Lattice constant c, by material and method

eta-Mn3N2 (I4/mmm): calculated: r²SCAN 12.06 Å | experiment: 12.265 Å (powder, XRD Rietveld refinement); 12.126 Å (tetragonal)
UAsS (P4/nmm): calculated: GGA-PBEsol 7.929 Å | experiment: 8.176 Å (X-ray powder diffraction); 8.128 Å (diffraction); 8.16 Å (X-ray diffraction); 8.162 Å (X-ray powder diffraction)
SrCu2As2 (I4/mmm): calculated: r²SCAN 10.84 Å; GGA-PBEsol 10.78 Å | experiment: 10.2 Å (ThCr2Si2-type tetragonal, 300 K, powder XRD)
SnSb4Te7 (P-3m1): calculated: r2SCAN+rVV10 24.22 Å | experiment: 23.796 Å (hexagonal, tetradymite-like layered, XRD); 23.973 Å (powder, X-ray diffraction)
GdCo2B2C (I4/mmm): calculated: GGA-PBEsol 10.18 Å | experiment: 10.491 Å (298 K)
LuOs3B2 (P6/mmm): calculated: r²SCAN 3.012 Å; GGA-PBEsol 2.996 Å | experiment: 3.064 Å (polycrystal, powder XRD)
BaBPO5 (P3121): calculated: HSE 6.991 Å | experiment: 6.99 Å (hexagonal)
LiOsF6 (R-3): calculated: r²SCAN 13.58 Å; HSE 13.58 Å | experiment: 13.611 Å (299 K, synchrotron powder XRD)
CrCl3 (P3212): calculated: rev-vdW-DF2 18.48 Å | experiment: 17.3 Å (hexagonal CrCl3 type)
TmCo12B6 (R-3m): calculated: GGA-PBE 7.38 Å | experiment: 7.417 Å (SrNi12B6 type, 298 K)
Gd2PtAl6Si4 (R-3m): calculated: PBE+U 51.28 Å | experiment: 51.048 Å (293 K, diffraction)
TbC3O6H3 (R3m): calculated: GGA-PBEsol 3.945 Å | experiment: 3.969 Å (powder X-ray diffraction)
KGdTe4 (P4/nbm): calculated: GGA-PBEsol 8.768 Å | experiment: 8.676 Å
LuSF (P4/nmm): calculated: r²SCAN 6.761 Å; HSE 6.776 Å | experiment: 6.808 Å (293 K, powder X-ray diffraction)
Rb2CaH4 (I4/mmm): calculated: r²SCAN 14.78 Å; HSE 14.8 Å; GGA-PBEsol 14.58 Å | experiment: 14.863 Å (diffraction)
Ba4CoRe2O12 (R-3m): calculated: PBE+U 28.1 Å | experiment: 27.77 Å (295 K, powder X-ray diffraction)